Q: What does r2SCAN+U give for monoclinic La$_{5}$V$_{2}$O$_{12}$ [C2, #5]?
A: The volume is 15.1 Å³ per atom.

Q: What does DFT-PBEsol give for hexagonal SrCuZnAl$_{3}$ [P$\bar{6}$m2, #187]?
A: The volume is 18.3 Å³ per atom.

Q: What does DFT-r2SCAN give for Mg2Fe3Si3N8 [P1]?
A: The volume is 10.8 Å³ per atom.

Task: estimate the DFT-PBEsol result for tetragonal MgGe [P4/mmm, #123].
Answer: volume 18.7 Å³ per atom

Q: What does r2SCAN+rVV10 give for rhombohedral In$_{3}$Rh$_{4}$Sb$_{3}$Te$_{6}$ [R3, #146]?
A: The volume is 25.7 Å³ per atom.

Q: What does vdW-DF-cx give for tetragonal Cu$_{6}$Pd$_{3}$Te$_{5}$ [I4/mmm, #139]?
A: The volume is 18.4 Å³ per atom.

Q: What does DFT-HSE06 give for hexagonal CaBe$_{2}$O$_{3}$ [P$\bar{6}$2m, #189]?
A: The volume is 11.0 Å³ per atom.

Q: What does DFT-r2SCAN give for triclinic Sr$_{2}$CaHgHf$_{2}$ZrTiO$_{12}$ [P1, #1]?
A: The volume is 12.9 Å³ per atom.

Task: estimate the r2SCAN+rVV10 result for rhombohedral CuCrS$_{2}$ [R$\bar{3}$m, #166].
Answer: volume 18.2 Å³ per atom
In the lab, CuCrS2 (R3m) shows a volume of 16.35 Å³/atom (diffraction).

Q: What does DFT-PBEsol give for cubic Ag$_{3}$Sn [Fm$\bar{3}$m, #225]?
A: The volume is 18.3 Å³ per atom.
In experiments on Ag3Sn (Pmmn), the volume is 18.49 Å³/atom (diffraction).

Task: estimate the DFT-r2SCAN result for tetragonal CaB$_{3}$C [P4/mbm, #127].
Answer: volume 9.4 Å³ per atom

Q: What does r2SCAN+U give for monoclinic Mn$_{2}$HF$_{3}$ [P2/m, #10]?
A: The volume is 12.4 Å³ per atom.

Q: What does r2SCAN+rVV10 give for hexagonal Sc$_{2}$Hf$_{3}$GaSb$_{3}$ [P6$_{3}$/mcm, #193]?
A: The volume is 20.5 Å³ per atom.

Q: What does r2SCAN+rVV10 give for orthorhombic GeRuS [Pmn2$_{1}$, #31]?
A: The volume is 15.8 Å³ per atom.

Q: What does DFT-r2SCAN give for monoclinic Si$_{4}$N$_{5}$ [C2/m, #12]?
A: The volume is 12.7 Å³ per atom.

Task: estimate the r2SCAN+rVV10 result for tetragonal AlHf$_{3}$S$_{6}$ [I4$_{1}$/amd, #141].
Answer: volume 20.4 Å³ per atom

Task: estimate the r2SCAN+rVV10 result for monoclinic Hf(TeO$_{3}$)$_{2}$ [P2$_{1}$/c, #14].
Answer: volume 13.5 Å³ per atom

Task: estimate the DFT-r2SCAN result for ReRuB4 [Pmma].
Answer: volume 8.9 Å³ per atom

Task: estimate the DFT-r2SCAN result for monoclinic Cu$_{2}$CdGeSe$_{3}$S [Cm, #8].
Answer: volume 22.2 Å³ per atom

Q: What does r2SCAN+rVV10 give for monoclinic AlNOF$_{4}$ [P2$_{1}$, #4]?
A: The volume is 11.1 Å³ per atom.

Q: What does optB86b-vdW give for trigonal ScBe$_{2}$C$_{2}$ [P$\bar{3}$m1, #164]?
A: The volume is 9.1 Å³ per atom.

Q: What does DFT-r2SCAN give for orthorhombic SiS [Pmma, #51]?
A: The volume is 25.2 Å³ per atom.

Task: estimate the DFT-PBEsol result for orthorhombic MoNi [Pmma, #51].
Answer: volume 12.7 Å³ per atom

Task: estimate the r2SCAN+U result for tetragonal Li$_{3}$VO$_{4}$ [I$\bar{4}$2m, #121].
Answer: volume 10.5 Å³ per atom
Measurements on Li3VO4 (Pmn21) find a volume of 10.65 Å³/atom (diffraction).